Calculated properties

1. Zn$_2$Pt$_3$La$_2$ (#11), Ga$_{\mathrm{Zn}}$, 1/8 substitution: optB88-vdW (remark: doubtful: it includes the strain energy of another functional's geometry) substitution energy E$_{sub}$ -0.25 eV
2. strontium dioxide (#139): PBEsol calculated band gap 2.75 eV
3. Y5Co2Si (Fmmm): PBEsol density of states within about 0.4 eV of the Fermi energy 1.024 states/eV per atom
4. MgZrTiO5 (Cmc21), Sb substituting for Ti, 1 in 6: r²SCAN net spin magnetisation per cell 1 μ_B, highest spin magnetic moment among all atomic sites 0.165 μ_B
5. BiSb$_2$GaTe$_6$ (#1), free-standing 2D crystal, layer number N = 1: HSE06 (remark: doubtful: this k-mesh is coarse for a metal) E$_{vac}$ − E$_{VBM}$ 5.51 eV
6. Ni$_3$Ca$_2$O$_8$(110) surface (#12), film thickness 5.0 Å: HSE06 calculated minimum vertical band gap 1.986 eV
7. SnTi$_3$ (#223): r²SCAN density of states within about 0.4 eV of the Fermi energy 1.434 states/eV per atom
8. ordered Si$_{0.75}$Ge$_{0.25}$S$_2$ (#1): rVV10 m$_e$* 0.91 m₀
9. GaCoRuMn (#216): PBEsol magnetic moment 0.77 μB per atom
10. Ti$_6$C$_5$, (110)-oriented film, thickness ~9 Å, Nb replacing the outermost Ti atoms: HSE06 calculated band gap 0.00 eV
11. VMo3 (Immm), (010) surface, 4.4 Å film: r²SCAN E$_{surf}$ 3.01 J m-2
12. Ti$_2$ZrC$_3$ (#139): r2SCAN+SOC (remark: doubtful: it includes the strain energy of another functional's geometry) enthalpy of formation -0.97 eV atom⁻¹
13. La3Pd2CuAl3 (P-62m): SOGGA (remark: doubtful: it includes the strain energy of another functional's geometry) enthalpy of formation -0.62 eV atom⁻¹
14. Ni$_3$PtRu$_3$Ge$_4$ (#156), V$_{\mathrm{Ge}}^{0}$ (8-fold site), 33-atom simulation cell, with respect to the elemental phases: HSE06 (remark: doubtful: it includes the strain energy of another functional's geometry) E$_f$ 3.23 eV
15. Cs3ClBr2 (P-3m1), (10-10) surface, 17.4 Å film: vdW-DF3-opt2 calculated band gap 3.30 eV
16. Cu3Au-type Pt$_3$V, W$_{\mathrm{Pt}}$, 1/24 substitution: SOGGA (remark: doubtful) net spin magnetisation per cell 9.509 μ_B
17. Bi2Ge3O9 (P63/m), P substituting for O (next to 1 Ge), 1 in 18: r²SCAN net spin magnetisation per cell 1 μ_B, highest spin magnetic moment among all atomic sites 0.421 μ_B
18. HgAuLi$_3$Hf (#156): vdW-DF-cx density of states within about 0.4 eV of the Fermi energy 0.538 states/eV per atom
19. Au2GaTe3 (Cc), (010) surface, 6.6 Å film: TASK work function φ 5.23 eV
20. AgCuGa2Te2Se2 (C2): B3LYP calculated band gap 1.25 eV
21. Co$_3$Ta (#139): EAM (force field) V/N 12.3 Å³ per atom; vs experiment: Co3Ta (Pm-3m): volume 12.36 Å³/atom (diffraction)
22. NbRuNiAl (F-43m), (110) surface, 10.7 Å film: SG4 work function φ 4.35 eV
23. V$_2$Pd$_3$S$_8$, P$_{\mathrm{S}}$ (3-fold site) in a sheet, 12.5% P-doped: optB86b-vdW work function φ 6.55 eV
24. Pb$_7$S$_6$Se (#148), V$_{\mathrm{Pb}}^{0}$ (next to 6 S), 28-atom simulation cell, with respect to the elemental phases: HSE06 (remark: doubtful: it includes the strain energy of another functional's geometry) E$_f$ 2.73 eV